DFT results

At the DFT-PBEsol level, CaGa2 (P63/mmc) (-1% biaxial strain in the (0001) plane) shows a V/N of 20.2 Å^3/atom.
When NiSe (P63/mmc) is measured, the volume is 15.55 Å³/atom (diffraction). At the PET-OMat-S (machine-learned potential) level, NiSe (nickel selenide) (P42/mmc) shows a V/N of 18.8 Å^3/atom.
According to DFT-PBEsol, GeSi3 (P3m1) has a V/N of 20.6 Å^3/atom.
In experiments on AgCl (Fm-3m), the volume is 21.33 Å³/atom (diffraction). According to DFT-PBEsol, rock-salt silver chloride has a V/N of 20.2 Å^3/atom.
According to SevenNet-l3i5 (machine-learned potential), Ag3Cu9Sn4 (Pm) (+4.5% uniaxial strain along [001]) has a V/N of 15.9 Å^3/atom.
According to SevenNet-l3i5 (machine-learned potential), ScTaO4 (Cmmm) has a V/N of 12.2 Å^3/atom.
At the DFT-PBEsol level, W2CuAl5 (P4/mmm) (+0.8% uniaxial strain along [100]) shows a V/N of 14.5 Å^3/atom.
According to DFT-PBEsol, Hg3STe2 (P3m1) (+0.75% uniaxial strain along [0001]) has a V/N of 31.6 Å^3/atom.
According to vdW-DF, PbMgSeTe (R3m) has a V/N of 30.2 Å^3/atom.
According to EAM (force field), Co3Pt2Ni3 (P-4m2) (-2% biaxial strain in the (001) plane) has a V/N of 11.5 Å^3/atom.
According to DFT-PBEsol, defect chalcopyrite zinc thiogallate has a V/N of 20.6 Å^3/atom.
At the rev-vdW-DF2 level, CrMnP2S6 (C2) (+0.5% biaxial strain in the (001) plane) shows a V/N of 19.0 Å^3/atom.